{"formula": "hexagonal ZnIn2S4", "sg": "P6_3mc", "case": "-2% uniaxial strain along [1-100]", "measured": "unstrained ZnIn2S4 (hexagonal, P63mc): band gap = 2.4 eV (powder, UV-vis diffuse reflectance)", "xc": "DFT-LDA", "remark": "doubtful: the gap is so narrow that the bands may be crossed or inverted", "calculated electronic band gap [eV]": 0.10}
{"formula": "OsSbS", "sg": "P2_1/c", "measured": "density = 10.35 g/cm³ (arsenopyrite type, 298 K, X-ray density)", "xc": "DFT (PBEsol)", "mass density [g/cm^3]": 10.37, "average nearest-neighbor distance [angstrom]": 2.420, "a-axis length [angstrom]": 6.212, "lattice parameter b [angstrom]": 6.133, "lattice parameter c [angstrom]": 6.220, "conventional unit cell angle β [degrees]": 111.6}
{"formula": "GeSi3", "sg": "P-4m2", "xc": "DFT (PBEsol)", "calculated smallest valence-to-conduction band gap at the same k-point [eV]": 0.524}
{"formula": "Lu8O8STe3", "sg": "P4/mmm", "xc": "mBJ", "orientationally averaged effective hole mass (harmonic average) [m0]": 0.467}
{"formula": "HfSn2GeO8", "sg": "Cmm2", "xc": "MACE-MPA-0 (machine-learned potential)", "V/N [Å³/atom]": 11.8}
{"formula": "cadmoselite (CdSe)", "case": "+1.2% biaxial strain in the (0001) plane", "measured": "unstrained CdSe (P63mc): volume = 28.05 Å³/atom (diffraction)", "xc": "DFT (PBE)", "V/N [Å³/atom]": 30.3}
{"formula": "PdCo5 intermetallic", "sg": "P-6m2", "xc": "DFT (PBE)", "mass density [g/cm^3]": 9.463, "average nearest-neighbor distance [angstrom]": 2.471, "a-axis length [angstrom]": 2.570, "lattice parameter c [angstrom]": 12.30, "mean bond length between the Co site and its 12 nearest neighbours [angstrom]": 2.537}
{"formula": "ZrVW intermetallic", "sg": "Imma", "case": "+2.4% biaxial strain in the (010) plane", "xc": "DFT (PBE)", "density of states within about 0.2 eV of the Fermi energy [states/eV per atom]": 1.273, "E_strain [meV per atom]": 14.27, "direction-averaged in-plane stress σip (positive for tension) [GPa]": 5.035}